First-principles data

We ran DFT-PBEsol on potassium arsenite in #57 ((100)-plane biaxial strain: +2%) and found that its static ε_r is 8.
We ran DFT-PBE on Bi1 O6 Pb2 Ta1 in #38 ((001)-plane biaxial strain: +0.8%) and found that its V/N is 18 Å³/atom.
When Cu2 O2 Pb1 in #15 ((010)-plane biaxial strain: -1.5%) is calculated with DFT-HSE06, the calculated direct band gap is 1.797 eV. When unstrained Cu2 O2 Pb1 (C2/c) is measured, the band gap is 1.7 eV (powder, optical measurement).
When Cr1 O6 Sr2 Ti1 in #225 is calculated with DFT-PBEsol, the DOS near E_F (about ±0.2 eV) is 0.351 states/eV per atom, the spin polarisation of the electronic states near the Fermi level is 99.98 % and the highest spin magnetic moment among all atomic sites is 1.813 μ_B.